According to r²SCAN, the (100) surface of LuNi2B2C in I4/mmm (5.2 Å film) has a calculated band gap of 0.00 eV. Measurements on bulk LuNi2B2C (I4/mmm) find a band gap of 0 eV (a metal, no gap).
According to r²SCAN, tetragonal gamma-lithium aluminum oxide has a calculated band gap of 5.32 eV.
According to r²SCAN, the cubic boron arsenide (110) surface in F-43m (slab thickness = 8.5 Å) has a calculated band gap of 0.69 eV. Experimentally, BAs (cubic, F-43m) has a band gap of 2.1 eV (single crystal, (110) face, approximate, interior of cleaved surface, p-type, possible tip-induced band bending, scanning tunnelling spectroscopy).
According to HSE06, the B2NP (11-20) surface in R3m (slab thickness = 7.2 Å) has a calculated band gap of 1.05 eV.
According to LDA, the Ge5Si (11-20) surface in P3m1 (8.1 Å layer with hydrogen surface passivation) has a calculated band gap of 1.01 eV.
According to PBE+D3(BJ), In4P3N in P-43m has a calculated band gap of 0.00 eV.
According to LDA (VWN), Bi2Te3 (bismuth(III) telluride) in R-3m has a calculated band gap of 0.18 eV. Experiment gives it a band gap of 0.15 eV (300 K).
According to HSE06@PBE, the (10-11) surface of Li2ZrN2 in P-3m1 (10.0 Å film) has a calculated band gap of 2.43 eV.
According to r²SCAN, the PdCo3 (100) surface in Imm2 (slab thickness = 7.7 Å) has a calculated band gap of 0.00 eV.
According to r²SCAN, the SnPb2S2Se (11-20) surface in P3m1 (slab thickness = 4.3 Å) has a calculated band gap of 1.67 eV.
According to PBE, the fcc ruthenium metal (311) surface (slab thickness = 11.5 Å) has a calculated band gap of 0.00 eV. As measured, bulk Ru (P63/mmc) has a band gap of 0 eV (a metal, no gap).
At the HSE06@PBE level, a 2D slab of InTe (indium monotelluride) in R3m (1 ML) shows a calculated band gap of 2.23 eV. Experiment gives InTe (P63/mmc) a band gap of 1.8 eV (film, 2 layers, scanning tunnelling spectroscopy).
At the HSE06@PBE level, a 2D slab of GaInS2 in R3m (1 ML) shows a calculated band gap of 2.85 eV.
At the GLLB-SC level, Ti2PbBaO6 in I4mm shows a calculated band gap of 3.47 eV.
According to HSE03, Cd7ZnS2Se2Te4 in Pm has a calculated band gap of 0.86 eV.
According to HSE06@PBE, a 2D slab of CdCl2 (cadmium(II) chloride) in R-3m (4 layers thick) has a calculated band gap of 4.88 eV. In the lab, bulk CdCl2 (R-3m) shows a band gap of 6.4 eV (single crystal, near-normal-incidence reflectance).
At the HSE06 level, Hf3SeS5 in P31m shows a calculated band gap of 1.53 eV. Experiment gives Hf3SeS5 (alloy, P-3m1) a band gap of 1.73 eV (300 K, optical absorption edge).
At the PBEsol level, MnKCsH6 in F-43m shows a calculated band gap of 2.35 eV.
According to PBEsol, a (110)-oriented surface of CdO (cadmium(II) oxide) in F-43m (slab thickness = 7.2 Å) has a calculated band gap of 0.60 eV. In the lab, bulk CdO (Fm-3m) shows an optical gap of 2.5 eV (direct).
According to PBE, a (11-20) film of CaAl2Si2 (about 8 Å thick, with Sr for the outermost Ca) has a calculated band gap of 0.27 eV.
According to vdW-DF2, the SnMgSSe (11-20) surface in R3m (slab thickness = 3.9 Å) has a calculated band gap of 2.41 eV.
According to PBEsol, PdNbSi in Pnma has a calculated band gap of 0.00 eV.
According to WC, a (010)-oriented surface of InSe (indium monoselenide) in Pnnm (slab thickness = 11.1 Å) has a calculated band gap of 0.00 eV. When bulk InSe (layered) is measured, the band gap is 1.29 eV (indirect).
According to PBE, the AlBP2 (010) surface in Cm (slab thickness = 6.6 Å) has a calculated band gap of 0.87 eV.
At the PBE+D3 level, Li12HgAg3 in Pm-3m shows a calculated band gap of 0.00 eV.
At the LDA level, a 2D slab of Pd3P2S8 (palladium thiophosphate) in P-3m1 (3 layers thick) shows a calculated band gap of 1.43 eV. Measurements on Pd3P2S8 (P-3m1) find an optical gap of 2.57 eV (nanostructure, 2 layers, UV-Vis absorption onset).
According to PBEsol, CrGe2Se3 in Immm has a calculated band gap of 0.00 eV.
According to PBE0@PBE, the (11-20) surface of BaHgO2 in R-3m (8.4 Å film) has a calculated band gap of 4.38 eV.
According to HSE06, the (010) surface of SnPbSTe in Cm (4.4 Å film) has a calculated band gap of 1.81 eV.
At the HSE06@PBE level, the SnGe2N4 (010) surface in P21/m (slab thickness = 8.0 Å) shows a calculated band gap of 1.26 eV.
At the PBE level, a 2D slab of Rh2Ta2TeS7 shows a calculated band gap of 0.44 eV.
At the HSE03 level, the (11-20) surface of Al5PAs4 in R3m (6.0 Å film) shows a calculated band gap of 0.77 eV.